Computed values

We ran DFT-PBEsol on Ca₂LaScCu₂Se₆ in P-1 ((2,2) superlattice) (remark: doubtful) and found that its harmonic average of the effective mass of holes over crystal directions is 0.767 m_0.
We ran MACE-MPA-0 (machine-learned potential) on Mo<sub>2</sub>Fe<sub>3</sub>Co<sub>2</sub>Ni<sub>3</sub> in Pc, #7 (2/2 SL) and found that its volume is 11.8 Å³/atom.
We ran DFT-PBEsol on ordered TiTa<sub>0.5</sub>Nb<sub>0.5</sub> in P2<sub>1</sub>/m, #11 (2/2 SL) and found that its volume is 17.0 Å³/atom.
We ran DFT-PBEsol on SrCaAg<sub>2</sub>P<sub>2</sub> in P-3m1, #164 and found that its bulk modulus B is 67 GPa.
When HfZrCu<sub>2</sub>Sn<sub>4</sub> in P4mm, #99 is calculated with DFT-PBEsol, the formation enthalpy is -0.35 eV per atom.
When VIr (P4/mmm) is measured, the volume is 13.79 Å³/atom (diffraction). When L10 VIr in P4/mmm is calculated with SOGGA, the volume is 13.4 Å³/atom.
When Rb<sub>2</sub>AgAuC<sub>4</sub> in P-4m2, #115 (2/2 SL) is calculated with DFT-PBEsol, the volume is 26.5 Å³/atom.
We ran DFT-PBEsol on VCrPt<sub>2</sub> in P4/mmm, #123 (2/2 SL) and found that its volume is 13.5 Å³/atom.
We ran hybrid DFT (HSE06) on Ag<sub>2</sub>AsPSe<sub>2</sub> in P2<sub>1</sub>/m, #11 (1/1 SL) (remark: doubtful: it includes the strain energy of another functional's geometry) and found that its formation enthalpy is -0.11 eV per atom.
We ran PET-OMAD-S (machine-learned potential) on Ca<sub>2</sub>Pt<sub>2</sub>Cd in Immm, #71 and found that its volume is 21.7 Å³/atom.
When CaYSeS in P4/mmm, #123 (3/3 SL) is calculated with MACE-MPA-0 (machine-learned potential), the formation enthalpy is -1.96 eV per atom.
We ran hybrid DFT (HSE06) on K<sub>2</sub>BiSbS<sub>2</sub>Te<sub>2</sub> in P2<sub>1</sub>/m, #11 (2/2 SL) and found that its average electron effective mass is 0.20 m_0.
When TiSnS4 in P2221 (2 + 2 superlattice) is calculated with DFT-PBEsol, the harmonic average of the effective mass of holes over crystal directions is 1.527 m_0.
When chalcopyrite magnesium silicon arsenide is calculated with TPSS, the average electron effective mass is 0.34 m_0.
We ran PET-OMat-S (machine-learned potential) on Sr<sub>2</sub>Fe<sub>2</sub>BiAsN in Cm, #8 (1/1 SL) (remark: not the ground state) and found that its bulk modulus B is 54 GPa.
When CaFe2Ni3 in P6/mmm is calculated with PBEsol+DMFT, the largest long-lived d-shell local moment in the paramagnetic state is 2.402 Bohr magnetons and the instantaneous d-shell moment (maximum over sites) is 2.627 Bohr magnetons.
When AuInGeSe<sub>2</sub>S<sub>2</sub> in P-4, #81 (2/2 SL) is calculated with DFT-PBEsol, the calculated E<sub>g</sub> is 0.65 eV.
When Ti3Ni in Pm-3n is calculated with WC, the near-Fermi-level density of states (DOS, window half-width ≈ 0.4 eV) is 1.349 states/eV per atom.
When NiRuAl3 in Cmme (2 + 2 superlattice) is calculated with DFT (LDA), the calculated E<sub>g</sub> is 0.00 eV.
When AgPtB in P-6m2, #187 (2/2 SL) is calculated with DFT-PBEsol, the volume is 13.0 Å³/atom.
We ran optB88-vdW on Li<sub>3</sub>AgH<sub>4</sub>Se<sub>4</sub> in P2, #3 and found that its average electron effective mass is 0.36 m_0.
When InBiTeSe in R3m, #160 (1/1 SL) is calculated with hybrid DFT (HSE06), the formation enthalpy is -0.33 eV per atom.
We ran r²SCAN+rVV10 on CaCo<sub>2</sub>Ga<sub>2</sub> in Fddd, #70 and found that its volume is 16.8 Å³/atom.
We ran BLYP on ordered Cd<sub>0.75</sub>Mg<sub>0.25</sub>S in R3m, #160 (remark: doubtful: it includes the strain energy of another functional's geometry) and found that its formation enthalpy is -0.97 eV per atom.